Calculated properties

Ag2SO3 (space group P21/c) by r2SCAN+D4 => volume 14.4 Å³/atom [observed: volume = 14.69 Å³/atom (diffraction)]
In3Ga2P2As3 (space group Cm) by PBEsol => volume 24.9 Å³/atom
MgZn2SSe2 (space group Imm2) by r²SCAN => volume 22.7 Å³/atom
SnCSi8 (space group Cm) by GFN1-xTB (tight binding) => volume 20.0 Å³/atom
orthorhombic perovskite LaGaO3 by MACE-MPA-0 (machine-learned potential) => volume 12.2 Å³/atom [observed: volume = 11.78 Å³/atom (diffraction)]
CaGeO3 (space group C2/c) by rigid-ion Morse (force field) => volume 13.6 Å³/atom [observed: CaGeO3 (Pnma): volume = 10.32 Å³/atom (diffraction)]
Cs4Cu3NiAs4 (space group P1) by PBEsol => volume 29.7 Å³/atom
Pd2Ni3GeSi3 (space group Amm2) by r²SCAN => volume 12.9 Å³/atom
Zr2Pt2AlBi (space group I-42d) by r²SCAN => volume 21.4 Å³/atom
ScCu2AlGa2 (space group Cccm) by PBEsol => volume 15.2 Å³/atom
InAl2PSb2 (space group P3m1) by PBEsol => volume 27.8 Å³/atom
HfSn2S4Se2 (space group C2/m) by r2SCAN+D3(BJ) => volume 24.0 Å³/atom